First-principles data

| formula | symmetry | system | method | result | measured |
|---|---|---|---|---|---|
| Cd<sub>2</sub>HgZnS<sub>4</sub> | Amm2 | - | r2SCAN | crystal density 5.360 g cm⁻³; average nearest-neighbor distance 2.445 Å; unit-cell parameter a 4.064 Å; lattice parameter b 8.173 Å; length of lattice vector c 11.55 Å; ⟨d⟩ from the S site to its 4 NNs 2.500 Å | - |
| TlCdInI2Br4 | C2 | - | HSE06 | crystal density 4.848 g cm⁻³; average nearest-neighbor distance 2.833 Å; unit-cell parameter a 7.370 Å; lattice parameter b 12.40 Å; length of lattice vector c 7.548 Å; conventional unit cell angle β 93.59 deg | - |
| SrAu<sub>2</sub>Te<sub>2</sub> | I4/mmm | - | r2SCAN | crystal density 9.025 g cm⁻³; average nearest-neighbor distance 3.031 Å; unit-cell parameter a 4.232 Å; length of lattice vector c 15.14 Å; ⟨d⟩ from the Au site to its 8 NNs 2.956 Å | - |
| ErCoAg | Imma | - | PBEsol | crystal density 10.69 g cm⁻³; average nearest-neighbor distance 2.735 Å; unit-cell parameter a 5.140 Å; lattice parameter b 5.430 Å; length of lattice vector c 7.440 Å; ⟨d⟩ from the Ag site to its 6 NNs 2.663 Å | - |
| Y<sub>4</sub>Al<sub>3</sub>GaO<sub>12</sub> | P-1 | - | HSE06 | crystal density 5.606 g cm⁻³; average nearest-neighbor distance 1.973 Å; unit-cell parameter a 5.187 Å; lattice parameter b 5.383 Å; length of lattice vector c 7.407 Å; average bond length from Ga to its 6 closest atoms 1.971 Å | - |
| HfSi | Cmcm | - | r2SCAN | crystal density 10.17 g cm⁻³; average nearest-neighbor distance 2.558 Å; unit-cell parameter a 3.697 Å; lattice parameter b 9.797 Å; length of lattice vector c 3.726 Å; ⟨d⟩ from the Hf site to its 7 NNs 2.753 Å | HfSi (FeB type, Pnma): density = 10.27 g/cm³ |
| InAl<sub>3</sub>Sb<sub>4</sub> | Pmm2 | - | r2SCAN | crystal density 4.606 g cm⁻³; average nearest-neighbor distance 2.691 Å; unit-cell parameter a 4.430 Å; lattice parameter b 8.870 Å; length of lattice vector c 6.263 Å; ⟨d⟩ from the Sb site to its 4 NNs 2.715 Å | - |
| HfSiO<sub>4</sub> | P-42<sub>1</sub>m | - | r2SCAN | crystal density 7.446 g cm⁻³; average nearest-neighbor distance 1.831 Å; unit-cell parameter a 4.495 Å; length of lattice vector c 5.972 Å; ⟨d⟩ from the Hf site to its 6 NNs 2.064 Å | HfSiO4 (tetragonal, I41/amd): density = 7 g/cm³ (298 K) |
| Y3PdMg2 | P4/mmm | - | r2SCAN | crystal density 4.602 g cm⁻³; average nearest-neighbor distance 3.161 Å; unit-cell parameter a 3.643 Å; length of lattice vector c 11.46 Å; ⟨d⟩ from the Mg site to its 14 NNs 3.472 Å | - |
| ceria (CeO<sub>2</sub>) | Fm-3m | uniaxial strain ε = +1.6% along [110] | r2SCAN | crystal density 7.084 g cm⁻³; average nearest-neighbor distance 2.340 Å; shortest Ce nearest-neighbour distance 2.340 Å; d<sub>max</sub> from Ce to its first coordination shell 2.376 Å; mean transverse normal strain -0.536 % | unstrained CeO2 (cubic, Fm-3m): density = 7.13 g/cm³ (polycrystal, 294 K) |
| half-Heusler NbRuSb | - | -1.2% isotropic strain within the (001) plane | r2SCAN | crystal density 9.075 g cm⁻³; average nearest-neighbor distance 2.658 Å; shortest Ru nearest-neighbour distance 2.658 Å; d<sub>max</sub> from Ru to its first coordination shell 2.658 Å; strain component in the direction normal to (001) 1.167 % | - |
| Nb2VRh | P4/mmm | - | r2SCAN | crystal density 8.969 g cm⁻³; average nearest-neighbor distance 2.717 Å; unit-cell parameter a 3.156 Å; length of lattice vector c 6.314 Å; ⟨d⟩ from the Nb site to its 14 NNs 2.915 Å | - |
| Cd<sub>5</sub>Se<sub>4</sub>Te | R3m | - | HSE06 | crystal density 5.529 g cm⁻³; average nearest-neighbor distance 2.674 Å; unit-cell parameter a 4.403 Å; length of lattice vector c 53.96 Å; ⟨d⟩ from the Cd site to its 4 NNs 2.698 Å | - |
| In<sub>2</sub>PbI<sub>3</sub>Cl<sub>3</sub> | P1 | - | PBEsol | crystal density 4.920 g cm⁻³; average nearest-neighbor distance 2.753 Å; unit-cell parameter a 7.125 Å; lattice parameter b 7.402 Å; length of lattice vector c 7.695 Å; average I nearest-neighbor distance 2.896 Å | - |
| Ac<sub>4</sub>SeS<sub>3</sub>Te<sub>2</sub> | Cm | - | HSE06 | crystal density 6.559 g cm⁻³; average nearest-neighbor distance 3.054 Å; unit-cell parameter a 18.21 Å; lattice parameter b 4.927 Å; length of lattice vector c 8.551 Å; conventional unit cell angle β 118.0 deg | - |
| Ru<sub>2</sub>AlNi | Pmm2 | - | r2SCAN | crystal density 9.252 g cm⁻³; average nearest-neighbor distance 2.548 Å; unit-cell parameter a 2.719 Å; lattice parameter b 3.620 Å; length of lattice vector c 5.249 Å; ⟨d⟩ from the Al site to its 12 NNs 2.640 Å | - |
| ZrNbW<sub>2</sub>Ge<sub>2</sub> | P4mm | - | r2SCAN | crystal density 11.30 g cm⁻³; average nearest-neighbor distance 2.700 Å; unit-cell parameter a 3.767 Å; length of lattice vector c 7.215 Å; ⟨d⟩ from the W site to its 8 NNs 2.690 Å | - |
| Cu<sub>5</sub>S<sub>4</sub>Te | R3m | - | r2SCAN | crystal density 5.133 g cm⁻³; average nearest-neighbor distance 2.259 Å; unit-cell parameter a 3.691 Å; length of lattice vector c 47.17 Å; ⟨d⟩ from the Cu site to its 4 NNs 2.304 Å | - |
| MgNi | P4/mmm | - | r2SCAN | crystal density 5.042 g cm⁻³; average nearest-neighbor distance 2.612 Å; unit-cell parameter a 2.941 Å; length of lattice vector c 3.161 Å; ⟨d⟩ from the Mg site to its 12 NNs 2.722 Å | a = 2.997, c = 3.166 Å |
| ZrO<sub>2</sub> | Pbca | - | r2SCAN | crystal density 5.109 g cm⁻³; average nearest-neighbor distance 2.057 Å; unit-cell parameter a 5.553 Å; lattice parameter b 9.986 Å; length of lattice vector c 5.779 Å; ⟨d⟩ from the Zr site to its 6 NNs 2.105 Å | a = 10.086, b = 5.261, c = 5.091 Å (powder, time-of-flight neutron diffraction, on the paper's own axes); ZrO2 (phase not stated): density = 5.8 g/cm³ (ceramic, 298 K) |
| MgCd<sub>3</sub>HgO<sub>5</sub> | P1 | - | r2SCAN | crystal density 6.871 g cm⁻³; average nearest-neighbor distance 2.086 Å; unit-cell parameter a 5.017 Å; lattice parameter b 6.076 Å; length of lattice vector c 6.122 Å; average bond length from Cd to its 4 closest atoms 2.196 Å | - |
| AlB<sub>2</sub>P<sub>3</sub> | P3m1 | - | HSE06 | crystal density 2.735 g cm⁻³; average nearest-neighbor distance 2.025 Å; average bond length from P to its 3 closest atoms 2.075 Å | - |
| Ti<sub>3</sub>MoSi<sub>2</sub> | Fmm2 | - | r2SCAN | crystal density 5.442 g cm⁻³; average nearest-neighbor distance 2.552 Å; unit-cell parameter a 4.952 Å; lattice parameter b 8.433 Å; length of lattice vector c 8.644 Å; average bond length from Ti to its 15 closest atoms 2.953 Å | - |
| PdAuO<sub>2</sub> | R-3m | - | r2SCAN | crystal density 9.700 g cm⁻³; average nearest-neighbor distance 2.020 Å; unit-cell parameter a 3.336 Å; length of lattice vector c 17.88 Å; ⟨d⟩ from the Au site to its 6 NNs 2.175 Å | - |